Simulation summary

At the r2SCAN+D3(BJ) level, neutral antisite Te on the Se sublattice (site 7 of 7) in trigonal ordered Ga₀.₈₇₅Al₀.₁₂₅Te₀.₁₂₅Se₀.₈₇₅ in P3m1, trigonal (48 atoms/cell) shows a calculated largest energy gap near the Fermi level of 1.067 eV and a calculated ε(lowest unoccupied) − ε(highest occupied) of 1.067 eV.

At the HSE06+D3(BJ) level, MgCd2Sn3O6 in P1 shows a calculated largest energy gap near the Fermi level of 2.594 eV and a calculated ε(lowest unoccupied) − ε(highest occupied) of 2.594 eV.

At the r2SCAN+D3(BJ)-ATM level, h-TiBaO₃ shows a calculated largest energy gap near the Fermi level of 2.243 eV and a calculated ε(lowest unoccupied) − ε(highest occupied) of 2.243 eV. In experiments on TiBaO3 (P4mm), the band gap is 3.2 eV.

At the DD-r2SCANH level, a neutral S vacancy defect (next to 1 Be and 3 Zn) in rhombohedral Zn₃Be₂S₃Se₂ in R3m, rhombohedral (40 atoms/cell) shows a calculated largest energy gap near the Fermi level of 2.476 eV and a calculated ε(lowest unoccupied) − ε(highest occupied) of 2.476 eV.